First-principles data

LDA run on Y4S5 (I4/m) finished: formation energy = -2.24 eV/atom
ensemble Monte Carlo (on r2SCAN's valleys corrected by HSE06, with an input set by hand) run on magnesium tin phosphide (MgSnP2) (I-42d), bands: hse06, direction: fastest, kelvin: 300, field: 100, length: 50, height: 0.02 (remark: with an input chosen by hand) finished: electron mobility parallel to the electric field (Monte Carlo) = 140 cm²/Vs
r2SCAN run on NiSbO4 (Cmmm) finished: bulk modulus B = 200 GPa
the Boltzmann equation for a metal (on r2SCAN's electron-phonon coupling, with PBEsol's spin-orbit correction) run on lutetium zirconium nitride (LuZr2N3) (Immm) finished: electronic mean free path ℓ at T = 300 K from r²SCAN, with any spin–orbit coupling correction included = 6.6 nm, ρph(300 K) = 15.64 uOhm cm, 300 K resistivity of 8-nm-wide square nanowires from r2SCAN, corrected for spin-orbit interaction where applicable = 23.0 uOhm cm, Drude relaxation time at 300 K (r2SCAN, with any spin-orbit correction) = 6.7 fs, r2SCAN electrical resistivity anisotropy ratio (max/min, including any SOC correction) = 1.35, lowest principal value of ρe-ph at 300 K from r2SCAN with any correction for spin-orbit interaction = 14.15 uOhm cm
Boltzmann equation in r2SCAN run on Ca2Mn3O8 (C2/m) finished: wave-like tunneling fraction of the lattice thermal conductivity at 300 K from the Boltzmann transport equation with r2SCAN = 2.12 %, mean ratio of phonon line width to phonon frequency at 300 K (DFT-BTE, r2SCAN) = 0.89 %
r2SCAN with the coupling to phonons run on Nb2SiC (P63/mmc) finished: electronic specific heat coefficient γ calculated with r2SCAN = 3.81 mJ/(mol K²)
r2SCAN+rVV10 run on strontium aluminum selenide (SrAl2Se4) (Cccm) finished: G = 23 GPa, elastic modulus = 57 GPa
Boltzmann equation in r2SCAN+rVV10 run on orpiment (As2S3) (P21/c) finished: wave-like tunneling fraction of the lattice thermal conductivity at 300 K from the Boltzmann transport equation with r2SCAN = 3.56 %, lattice thermal conductivity anisotropy κ_max/κ_min at 300 K (dispersion-corrected r2SCAN) = 6.6, lowest principal lattice thermal conductivity at 300 K from the phonon Boltzmann equation with r2SCAN force constants = 0.96 W/m·K, mean relative phonon linewidth at 300 K (dispersion-corrected r2SCAN) = 1.2 %, Tr(κL)/3 at 300 K from DFT (r2SCAN) and the Boltzmann transport equation = 3.41 W/m·K; vs measured: As2S3 (amorphous, glass): thermal conductivity 0.17 W/(m K)
r2SCAN run on Y-V-Fe compound YVFe11 (Imm2), (103) surface plane finished: E_surf = 2.28 J m⁻²
r2SCAN run on zirconium gallium antimonide (Zr5GaSb3) (P63/mcm), (0001) surface plane finished: E_surf = 1.46 J m⁻²
Meep, on r2SCAN+D4 run on Sb8Se3 (R-3m) finished: wire-grid polarizer extinction ratio at 248 nm = 19.1 dB, wire-grid transmission for the passed polarisation at 248 nm = 48 %
HSE06 run on ZnLiBO3 (Cc) finished: formation energy = -2.16 eV/atom
r2SCAN+rVV10 run on magnesium beryllium telluride (MgBe2Te3) (Cc), temperature: 300, grain: 1 finished: LTC in the direction of easiest heat flow at 300 K from the phonon Boltzmann equation at the r2SCAN level = 16.02 W/m·K, lattice contribution to the thermal conductivity at 300 K (directional average, single isotope per element, r2SCAN + BTE) = 17.55 W/m·K, four-phonon contribution to the total scattering rate of heat-carrying phonons at 300 K (BTE, r2SCAN) = 10.0 %, Λ at κ_cum/κL = 0.5 (r2SCAN phonon BTE, 300 K) = 127.4 nm, r2SCAN phonon thermal conductivity in the a direction at 300 K from Boltzmann transport theory = 16.01 W/m·K, lattice thermal conductivity along the b axis at 300 K (BTE, r2SCAN) = 14.65 W/m·K
r2SCAN+rVV10 run on 3R-NbS2 finished: net spin moment = 0.00 Bohr magnetons per atom
r2SCAN run on perovskite VDyO3 finished: formation energy = -3.33 eV/atom
r2SCAN run on Ti4GeN2 (Cmcm) finished: 300 K resistivity of 8-nm-wide square nanowires from r2SCAN, corrected for spin-orbit interaction where applicable = 37.5 uOhm cm, Drude relaxation time at 300 K (r2SCAN, with any spin-orbit correction) = 13.1 fs, electrical resistivity due to phonon scattering at 77 K in the Ziman approximation, using r2SCAN with any correction for spin-orbit interaction = 3.46 uOhm cm, plasma frequency ωp (r²SCAN, with any spin-orbit correction) = 2.93 eV, relative increase in electron-phonon resistivity with temperature at 300 K in r²SCAN (spin-orbit correction included, if any) = 0.431 % per K, maximum-to-minimum directional resistivity ratio = 2.95
r2SCAN run on indium aluminum nitride (In2AlN3) (Cmc21), (110) surface plane finished: E_surf = 1.77 J m⁻²
r2SCAN run on gadolinium platinum telluride (Gd7Pt2Te2) (Imm2) finished: average volume per atom = 28.3 Å^3/atom
r2SCAN+rVV10 run on bismuth iridium selenide (BiIrSe) (P213) finished: LTC in the direction of easiest heat flow at 300 K from the phonon Boltzmann equation at the r2SCAN level = 13.93 W/m·K
r2SCAN+rVV10 run on sodium tin selenide (NaSn4Se5) (I4/m) finished: mean linear thermal expansion coefficient at 300 K within the full quasi-harmonic approximation (r2SCAN) = 41.5 ppm/K, absolute ratio of negative- to positive-Grüneisen mode contributions to thermal expansion at 300 K, calculated with r²SCAN = 0.00 %, tensile modulus × squared mean CLTE (300 K, r2SCAN with dispersion correction) = 47.1 J/(m³ K²)
Boltzmann equation in r2SCAN+U run on scandium vanadium oxide (ScV2O6) (Cm) (remark: without scattering by spins) finished: ratio of maximum to minimum directional lattice thermal conductivity at 300 K from the Boltzmann transport equation with r2SCAN+U = 2.35, lattice thermal conductivity along the least conductive direction at 300 K (BTE, r2SCAN+U) = 1.52 W/m·K, average κ_lat (r2SCAN+U, 300 K) = 2.90 W/m·K
HSE06 run on Zn2SiO4-III finished: calculated smallest direct band-gap energy Eg,dir = 4.66 eV, mass per unit volume = 4.20 g/cm3, formation energy with respect to competing phases = 13 meV/atom; vs measured: Zn2SiO4 (willemite, R-3): band gap 5.4 eV, density 3.9 g/cm³
r2SCAN run on In4GeS4 (Pa-3) finished: average volume per atom = 25.9 Å^3/atom; vs measured: volume 24.75 Å³/atom (diffraction)
r2SCAN+rVV10 with the gap of HSE06, with independent particles run on potassium silver telluride (KAg3Te2) (C2/m) finished: film k at 193 nm = 1.84, film n at 193 nm = 1.46